At the SevenNet-l3i5 (machine-learned potential) level, Mo4RuNb (Cmmm) shows a compression modulus of 218 GPa.

At the r2SCAN level, Zr2Hf2CN3 (P4mm) shows a calculated energy gap of 0.00 eV.

At the HSE03 level, As2Se3 (P-3m1) shows a calculated minimum direct band gap of 0.806 eV. In the lab, As2Se3 (phase not stated) shows a smallest direct gap of 2.0 eV (single crystal, 300 K, optical absorption).

According to r2SCAN, PbCdF6 (R-3) has an average volume per atom of 15.6 A^3/atom.

According to r2SCAN, Si2CGe (Pmn21) (uniaxial strain ε = +2.4% along [010]) has an a of 3.318 angstrom, a length of lattice vector b of 6.435 angstrom, a cell parameter along the c axis of 5.591 angstrom, a mass per unit volume of 3.917 g cm⁻³, an average nearest-neighbor distance of 2.036 angstrom and a d_min(Si–first shell) of 1.931 angstrom.

According to LDA, PoCl (C2/m) ((001) biaxial strain, ε = +0.75%) (remark: doubtful: it relaxed to a cell whose proportions differ from the given one's by over 8%) has an average volume per atom of 28.1 A^3/atom.

At the mBEEF level, K2NiF4-type VSr2O4 ((100) biaxial strain, ε = +2.4%) shows a D(E) averaged from about 0.2 eV below to about 0.2 eV above EF of 0.282 states/eV per atom, a DOS spin polarization near EF of 99.88 % and a max. atomic spin moment ms of 1.061 μB.

According to r2SCAN, Zn2ScPd2 (C2/m) has a D(E) averaged from about 0.2 eV below to about 0.2 eV above EF of 0.384 states/eV per atom.

At the r2SCAN level, ZnBaOS (P63mc) shows an average volume per atom of 21.5 A^3/atom. Experiment gives ZnBaOS (Cmcm) a volume of 19.47 Å³/atom (240 K, diffraction).

At the PBEsol level, Al4NP3 (P-4m2) shows a direction-averaged hole mass mh (harmonic mean) of 0.365 mₑ, a shear modulus (VRH average) of 51.78 GPa, a VRH Young's modulus of 132.9 GPa, an elastic stiffness constant C11 of 187.8 GPa and an elastic stiffness constant C12 of 55.07 GPa.

At the HSE06 level, Pt5Fe4 (I4/mmm) shows a D(E) averaged from about 0.2 eV below to about 0.2 eV above EF of 0.222 states/eV per atom, a DOS spin polarization near EF of -22.42 % and a max. atomic spin moment ms of 3.597 μB.

At the OFR2 level, Ga3AlTi2Lu (Fmm2) shows a ΔEf of -0.52 eV atom⁻¹.

At the r2SCAN level, ZnHgCd2S4 (Pmm2) shows an average volume per atom of 23.9 A^3/atom.

At the r²SCAN+SOC level, In4N3As (Pmm2) (remark: doubtful: it includes the strain energy of another functional's geometry) shows a ΔEf of -0.03 eV atom⁻¹.

At the PBEsol level, ZnNiRhSc (F-43m) (remark: without LO-TO splitting) shows a highest-frequency Γ mode without LO–TO splitting of 256 1/cm.

At the PBEsol level, PbSnSi2O8 (C2/m) shows an electron effective mass m* of 0.22 mₑ.

At the PET-MAD-S 1.6 (machine-learned potential) level, RhCsS2 (R-3m) shows a ΔEf of -0.91 eV atom⁻¹.

At the PET-MAD-S 1.6 (machine-learned potential) level, AlInN2 (P3m1) (uniaxial strain ε = +1% along [0001]) shows an energy difference ΔE with respect to the unstrained lattice of 1.270 meV/atom and a σ_uniaxial (tensile > 0) of 3.131 GPa.

At the PBEsol level, In2Ba (Imma) (remark: without LO-TO splitting) shows a highest-frequency Γ mode without LO–TO splitting of 141 1/cm.

According to MACE-MPA-0 (machine-learned potential), Ru4Ti4C3N (I4mm) has a compression modulus of 253 GPa.

According to SevenNet-l3i5 (machine-learned potential), Ga3InP2Sb2 (Pm) has a compression modulus of 51 GPa.

According to HSE06, CaCs2I4 (I4/mmm) ((001) biaxial strain, ε = +0.8%) has a calculated minimum direct band gap of 4.914 eV.

According to r2SCAN, Ga4P3As (P3m1) ((11-20) biaxial strain, ε = -1%) has an a of 3.856 angstrom, a cell parameter along the c axis of 12.67 angstrom, a mass per unit volume of 4.512 g cm⁻³, an average nearest-neighbor distance of 2.358 angstrom, a d_min(P–first shell) of 2.348 angstrom and a d_max from P to its first coordination shell of 2.368 angstrom.

According to PBEsol, WMo3 (Fm-3m) has a calculated energy gap of 0.00 eV.

At the HSE06 level, CdPt5P (P4/mmm) shows a D(E) averaged from about 0.2 eV below to about 0.2 eV above EF of 0.317 states/eV per atom.

According to SOGGA11, Sn2SiGe2 (Imm2) has an average volume per atom of 26.7 A^3/atom.

According to MS2, CdCaNaAs (F-43m) has an average volume per atom of 24.1 A^3/atom.

According to PBEsol, HfAg2Se3 (Imm2) has a lowest ω_opt(Γ) (< 0 if imaginary) of 27.45 1/cm.

According to PBEsol, BaSi2 (P4332) (+1.5% uniaxial strain along [001]) (remark: without LO-TO splitting) has a highest-frequency Γ mode without LO–TO splitting of 367 1/cm. Measurements on BaSi2 (orthorhombic, Pnma) find a highest zone-centre phonon of 486 cm⁻¹ (film, Raman microscopy).

According to HSE06, Au2HfYGe2 (P-3m1) has a calculated energy gap of 0.00 eV.

At the HSE06 level, Mo2VNb (Fm-3m) shows a calculated energy gap of 0.00 eV.

At the PET-MAD-S 1.6 (machine-learned potential) level, In3AlAsSb3 (Amm2) shows a ΔEf of -0.27 eV atom⁻¹.